Lattice constant c: theory against experiment

Ba3ZrRu2O9 (P63/mmc). Calculations give 14.24 Å with PBEsol, 14.4 Å with PBE and 14.29 Å with r²SCAN. Measurements give 14.251 Å (diffraction).

Na2Fe2OS2 (I4/mmm). Calculations give 14.03 Å with r²SCAN. In the lab it is 14.073 Å (powder diffraction) and 14.077 Å (synchrotron X-ray and neutron powder diffraction).

TiCrIr2B2 (P-62m). Calculations give 3.187 Å with PBE. Experiment gives 3.182 Å (298 K).

Ruddlesden–Popper Sr3Co2O5Cl2. Calculations give 24.14 Å with PBEsol, 24.11 Å with PBE+D3(BJ) and 24.12 Å with rev-vdW-DF2. Experiment gives 24.01 Å (diffraction) and 23.875 Å (diffraction).

CaNiGe (P4/nmm). Calculations give 6.595 Å with r²SCAN. Measurements give 6.626 Å (X-ray diffraction).

NaVSe2 (R-3m). Calculations give 20.64 Å with PBE and 20.41 Å with PBEsol. Experiment gives 20.639 Å (type II, NaCrS2 type, 300 K, X-ray diffraction) and 20.53 Å (type II, rhombohedral, hexagonal axes, T at or above 50 K transition, X-ray diffraction).

LiBaBi (P63/mmc). Calculations give 8.997 Å with PBEsol, 9.258 Å with r²SCAN and 9.242 Å with HSE06. Experiment gives 9.079 Å (single crystal, 200 K, single-crystal X-ray diffraction).

ThPt2 (I4/mmm). Calculations give 14.48 Å with r²SCAN. In the lab it is 14.368 Å.